Computed values

According to DD-r2SCANH, CuTaF6 (P42/mcm) (on the lattice of NaTaF6) has a calculated smallest direct gap of 5.568 eV. Experimentally, unstrained CaSnN2 (R-3m) has a band gap of 2.3 eV (UV-vis diffuse reflectance). According to r2SCANh, CaSnN2 (#129) (in the CaZrN2 lattice) has a calculated smallest direct gap of 2.192 eV and a median energy of the optical transitions of 6.778 eV. At the r2SCAN level, CsMg<sub>3</sub>ZnPAs<sub>2</sub> (Pmm2, No. 25) ((010) plane strained biaxially by -0.5%) shows a calculated smallest direct gap of 1.409 eV. Measurements on unstrained Y2O3 (Ia-3) find a band gap of 5.6 eV (approximate value). At the GW (G0W0 from HSE06) level, monoclinic Y<sub>2</sub>O<sub>3</sub> ((010) plane strained biaxially by +1.5%) shows a calculated smallest direct gap of 6.285 eV. According to HISS, C<sub>38</sub>H<sub>52</sub>N<sub>2</sub>O<sub>2</sub> (P-1, No. 2) has a calculated smallest direct gap of 3.138 eV. According to r2SCAN+rVV10, Ga3AlNAs3 (Pmm2) has a calculated smallest direct gap of 0.251 eV. Experimentally, BiSBr (Pnma) has a smallest direct gap of 2.03 eV (film, photothermal deflection spectroscopy). At the r2SCAN+D4 level, BiSBr (Pnma) (on the lattice of BiSI) shows a calculated smallest direct gap of 2.322 eV. According to HSE06+D3(BJ), C<sub>4</sub>I<sub>4</sub>S<sub>3</sub> (P-1, No. 2) has a calculated smallest direct gap of 1.674 eV. At the LC-ωPBE level, Li<sub>2</sub>HgSnS<sub>2</sub>Te<sub>2</sub> (C2, No. 5) (+1.8% shear deformation between [010] and [001]) shows a calculated smallest direct gap of 6.367 eV. At the HSE12 level, rhombohedral Al4C3 (R-3m) shows a calculated smallest direct gap of 3.214 eV. As measured, Ba2YNbO6 (Fm-3m) has a band gap of 3.8 eV (powder, diffuse reflectance). At the HSE06@PBE level, Ba<sub>2</sub>YNbO<sub>6</sub> (Fm-3m, No. 225) shows a calculated smallest direct gap of 4.880 eV. At the HSE06+D3(BJ) level, C2F6Se (P21/m) (at 3 GPa) shows a calculated smallest direct gap of 4.294 eV. According to DD-RSH-CAM, Be<sub>2</sub>SSe (I-42d, No. 122) ((100) plane strained biaxially by -2%) has a calculated smallest direct gap of 3.893 eV. As measured, CuCNS (rhombohedral beta-CuCNS, R3m) has a smallest direct gap of 3.84 eV (film, UV-vis absorption). According to r2SCAN, 3R β-CuCNS ((10-10) plane strained biaxially by -2%) has a calculated smallest direct gap of 2.544 eV. At the r2SCAN level, SnGe<sub>4</sub>Si<sub>7</sub> (Cm, No. 8) ((010) plane strained biaxially by -1%) shows a calculated smallest direct gap of 0.451 eV. At the DD-r2SCANH level, COS (R3m, No. 160) shows a calculated smallest direct gap of 8.790 eV.